Computed values

When MgRbCsH4 in Cmcm, orthorhombic is calculated with r²SCAN, the cell volume per atom is 18.6 Å3/atom. We ran LDA on Li2Ba2SbBi in P-6m2 (+1.5% shear strain between [0001] and [11-20]) and found that its harmonic average of the effective mass of holes over crystal directions is 0.173 m_e. When Sn2YLaSb2O12 in P31m, trigonal (+0.75% biaxial strain parallel to (0001)) is calculated with r²SCAN, the computed minimum direct energy gap is 2.620 eV. We ran LDA on Sn2PbMgTe4 in Imma, orthorhombic (Imma site ordering, fraction of unlike pairs = 46%) (remark: doubtful: it includes the strain energy of another functional's geometry) and found that its ΔE vs. P2/m order is 0.129 meV/atom. We ran BEEF-vdW on Hg2Ba in Imma, orthorhombic (remark: doubtful) and found that its formation enthalpy is -0.41 eV/atom. We ran HSE on Fe4O5 in Cmcm, orthorhombic (remark: not the ground state) and found that its total magnetic moment per atom is 2.00 Bohr magnetons per atom. When HfSSe in P6_3mc, hexagonal (+1.5% strain along [1-100], no Poisson relaxation) is calculated with r²SCAN+rVV10, the computed E_gap is 1.13 eV. We ran r²SCAN on InCo3Y3 in Cmcm, orthorhombic and found that its transverse wave speed cT in a polycrystalline solid is 2.092 km/s and its Debye temperature (elastic) is 255.3 K. When SnNiLaGe2 in I4mm, tetragonal is calculated with SevenNet-l3i5 (machine-learned potential), the lowest Γ-point phonon frequency excluding acoustic modes (imaginary reported as negative) is 58.21 cm⁻¹. We ran r²SCAN-L on TaW2S2Se4 in P3m1 and found that its near-Fermi-level density of states (DOS, window half-width ≈ 0.2 eV) is 0.317 states/eV per atom. When Cu3Ti in Pm-3m, cubic (lattice fixed to that of TiPd3) is calculated with r²SCAN, the total magnetic moment per atom is 0.46 Bohr magnetons per atom. When Al6N5As in R3, rhombohedral (+0.5% biaxial strain parallel to (0001)) is calculated with GGA-PBEsol, the harmonic average of the effective mass of holes over crystal directions is 0.770 m_e, the strain energy is 0.642 meV/atom and the mean biaxial stress (tension positive) is 1.762 GPa. We ran MS2 on cubic double perovskite NbScPb2O6 (remark: doubtful: it includes the strain energy of another functional's geometry) and found that its formation enthalpy is -2.31 eV/atom. We ran r²SCAN on cubic WO3 (P = 5 GPa) (remark: doubtful) and found that its average electron effective mass is 0.26 m_e. As measured, WO3 (P21/c) at ambient pressure has an electron mass of 0.9 m_e (298 K, approximate value). When NiSe2 in P6_3mc, hexagonal is calculated with r²SCAN+rVV10, the cell volume per atom is 18.6 Å3/atom. In the lab, NiSe2 (Pa-3) shows a volume of 17.67 Å³/atom (diffraction). When CuMnYP2 in I-4m2, tetragonal is calculated with MACE-MPA-0 (machine-learned potential) (remark: not the ground state), the bulk modulus B is 94 GPa.